PBEsol gives Mg2Hg2SSe3 (R3m) a lowest ω_opt(Γ) (< 0 if imaginary) of 19.79 cm^-1.

HISS+SOC gives BiInS3 (R3m) a computed lowest direct band-gap energy E_dir of 1.523 eV and a hole effective mass (harmonic mean over directions) of 0.703 m_e. As measured, BiInS3 (Pnma) has a band gap of 1.3 eV (film, 500 nm, optical absorption).

HSE06 gives tetragonal Hf7Ta (I4/mmm) a volume per atom of 22.1 Å^3/atom.

PBEsol predicts that monoclinic AlGaSSe2 (Cm) (Cm site ordering, fraction of unlike pairs = 71%) has a volume per atom of 23.6 Å^3/atom.

PBEsol gives monoclinic Mn3Pt7 (C2/m) a magnetization M of 1.21 μ_B/atom.

DD-RSH-CAM predicts that monoclinic C2H6Hg (P21/c) has a computed lowest direct band-gap energy E_dir of 6.978 eV.

r2SCAN+D3(BJ) gives monoclinic IrSe4Sn (P2/m) (using the IrSnS4 cell parameters) an average DOS within approximately ±0.2 eV of the Fermi level of 0.303 states/eV per atom.

HSE06 predicts that cubic AlAuCuGa (F-43m) has a volume per atom of 15.4 Å^3/atom.

PET-OMat-S (machine-learned potential) gives cubic Ca3CoO (Pm-3m) a longitudinal wave speed cL in a polycrystal of 5.230 km s⁻¹, an aggregate shear-wave velocity VS of 3.117 km s⁻¹ and a Debye temperature from elastic constants of 365.5 K.

SevenNet-0 (machine-learned potential) predicts that tetragonal OTi2Zr2 (P4/mmm) has a Voigt–Reuss–Hill shear modulus of 52.58 GPa, an E_Hill of 141.6 GPa, an elastic tensor component C11 of 238.0 GPa, an elastic tensor component C12 of 96.43 GPa, an elastic tensor component C13 of 113.1 GPa and an elastic tensor component C33 of 265.8 GPa.

DD-r2SCANH+SOC gives monoclinic BrI11Mg2Pb4 (Pm) a computed lowest direct band-gap energy E_dir of 2.724 eV.

r2SCAN predicts that tetragonal MnPt7 (I4/mmm) has an average DOS within approximately ±0.2 eV of the Fermi level of 0.948 states/eV per atom, a spin polarization around the Fermi energy of 18.06 % and a largest on-site spin moment of 4.014 Bohr magnetons.

LDA predicts that cubic AuCa2S6Sc (Fm-3m) has an average DOS within approximately ±0.2 eV of the Fermi level of 0.590 states/eV per atom.

rVV10 predicts that C2H7ClN4O5 (P21/c) (at 2 GPa) (remark: without LO-TO splitting) has a maximum zone-center phonon frequency (no LO-TO splitting) of 3524 cm^-1.

v2-sregTM gives orthorhombic Mn2Pb3Sn (Fmm2) a magnetization M of 0.97 μ_B/atom.

PBEsol predicts that rhombohedral LiNi5 (R32) has a volume per atom of 10.4 Å^3/atom.

PBEsol predicts that A15 Nb3Sn (under biaxial strain of +1% in the (001) plane) (remark: doubtful) has an elastic strain energy of -0.344 meV per atom.

PET-MAD-S 1.6 (machine-learned potential) predicts that trigonal Al4As5In2P (P3m1) has a bulk modulus B0 of 66 GPa.

Stillinger-Weber (force field) gives Hg3STe2 (P3m1) a volume per atom of 30.5 Å^3/atom.

HSE06 predicts that Ge (C2/m) has a computed lowest direct band-gap energy E_dir of 0.841 eV.

r2SCAN0 predicts that trigonal BiCl6MnRb (P312) has a magnetization M of 0.56 μ_B/atom.

PBEsol gives IrPtRh4Ni2Al8 (Imm2) a volume per atom of 13.1 Å^3/atom.

HSE06 gives Cs2CoSeSF (Cm) (+1% uniaxial strain along [11-20]) a longest Co bond length in the first coordination shell of 2.466 Å and a mean lateral strain ε_lat of -0.229 %.

PBEsol gives tetragonal Cr7Ta (I4/mmm) (at 6 GPa) an elastic tensor component C33 of 510.7 GPa, an elastic tensor component C44 of 95.00 GPa, an isotropic Poisson ratio (VRH) of 0.318, a longitudinal wave speed cL in a polycrystal of 6.822 km s⁻¹, an aggregate shear-wave velocity VS of 3.524 km s⁻¹ and a Debye temperature from elastic constants of 517.0 K.

r2SCAN gives Cd3Zn4Te7 (Cm) a hole effective mass (harmonic mean over directions) of 0.245 m_e, a Voigt–Reuss–Hill shear modulus of 19.47 GPa, an E_Hill of 51.08 GPa, an isotropic Poisson ratio (VRH) of 0.312 and a longitudinal wave speed cL in a polycrystal of 3.547 km s⁻¹.

LDA (VWN) predicts that orthorhombic Fe2GaMn4Sn (Pmmm) has an average DOS within approximately ±0.2 eV of the Fermi level of 0.957 states/eV per atom, a spin polarization around the Fermi energy of 23.16 % and a largest on-site spin moment of 2.135 Bohr magnetons.

optB88-vdW predicts that monoclinic Ge7Pb3Sn6 (Pm) (at 1 GPa) has an average DOS within approximately ±0.4 eV of the Fermi level of 0.224 states/eV per atom.

M06-2X predicts that trigonal Al2InN4Y (P3m1) has a computed E_gap of 5.18 eV.

r2SCAN predicts that orthorhombic Co4Ga4TaTi3 (Pmm2) has an average DOS within approximately ±0.4 eV of the Fermi level of 0.683 states/eV per atom, a spin polarization around the Fermi energy of -7.17 % and a largest on-site spin moment of 1.733 Bohr magnetons.

HSE06 gives hexagonal Te2W (P-6m2) (under biaxial strain of -0.5% in the (0001) plane) a computed E_gap of 1.38 eV. Experimentally, Te2W (Pmn21) has a band gap of 0.07 eV (nanostructure, 1 layer, micro-focus laser ARPES at 30-40 K).

PBEsol gives trigonal MgSe3TeZn3 (P3m1) a hole effective mass (harmonic mean over directions) of 0.266 m_e, a Voigt–Reuss–Hill shear modulus of 21.92 GPa, an E_Hill of 58.11 GPa, an elastic tensor component C11 of 86.63 GPa and an elastic tensor component C12 of 42.45 GPa.

optB88-vdW gives tetragonal Br2Cl4CsIrRb (I-4m2) ((001) biaxial strain, ε∥ = +3.6%, ε⊥ = 0) (remark: doubtful: the smearing may have much effect on the result) an average DOS within approximately ±0.2 eV of the Fermi level of 1.253 states/eV per atom and a largest on-site spin moment of 0.000 Bohr magnetons.